With PBEsol, we obtain for tetragonal Cu3 Nb1 Ti1 [I4mm] (+0.75% [110]/[001] shear strain) a magnetic moment per atom of 0.04 μ_B/atom.
With PBE, we obtain for CoAg [R-3m] (at 6 GPa) a magnetic moment per atom of 0.85 μ_B/atom.
Calculations on rhombohedral C2 Cr1 Mo1 [R-3m] (+1% biaxial strain parallel to (0001)) with rSCAN yield a magnetic moment per atom of 0.50 μ_B/atom.
Calculations on Sr2ZrMnO6 [P4/mmm] with PBE (remark: not the ground state) yield a magnetic moment per atom of 0.30 μ_B/atom.
With rev-vdW-DF2, we obtain for rhombohedral Ge1 Mn1 O3 [R-3] a magnetic moment per atom of 0.60 μ_B/atom.
With r2SCAN+D4, we obtain for rhombohedral Cu1 Ga1 In1 O4 [R3m] (+1.5% [11-20] uniaxial strain) a magnetic moment per atom of 0.14 μ_B/atom.
With revPBE, we obtain for tetragonal Br4 Li1 V1 [I4_1md] a magnetic moment per atom of 0.33 μ_B/atom.
Calculations on monoclinic C1 Cr1 O1 Ti1 [Cm] (in the unit cell of CrTiCN) with PW91 yield a magnetic moment per atom of 0.00 μ_B/atom.
Calculations on GdGaO3 [Pnma] with PBE+U yield a magnetic moment per atom of 1.40 μ_B/atom.
With PBE+U, we obtain for monoclinic Co1 Fe2 Li3 O6 [C2/m] a magnetic moment per atom of 0.00 μ_B/atom.
Calculations on orthorhombic Mn1 Sn2 Zr1 [Pmm2] (collinear AFM, moments changing sign from one (100) plane to the next) with PBEsol yield a magnetic moment per atom of 0.00 μ_B/atom.
Calculations on Rb2Nb4V2O13 [C2/m] with PBE+U yield a magnetic moment per atom of 0.00 μ_B/atom.
With LDA, we obtain for tetragonal Al2 Mn1 Ni1 [P4/mmm] (-4.5% biaxial strain parallel to (100)) a magnetic moment per atom of 0.50 μ_B/atom. Measurements on unstrained Ni0.5Mn0.5Al (alloy, Pm-3m) find a saturation moment per atom of 0.385 μB (4 K, vibrating sample magnetometry).
With PBE, we obtain for hexagonal Co1 Ir1 [P6_3/mmc] (remark: not the ground state) a magnetic moment per atom of 0.86 μ_B/atom.
Calculations on monoclinic Cr2 Hf1 N4 Ti1 [P2/m] with LDA (VWN) yield a magnetic moment per atom of 0.51 μ_B/atom.
Calculations on tetragonal Au1 Ce1 Sb2 [P4/nmm] with PBE yield a magnetic moment per atom of 0.13 μ_B/atom. In experiments on it, the saturation moment per atom is 0.41 μB (single crystal, in a saturating field, along c, saturation magnetization near 7 T along the easy c axis).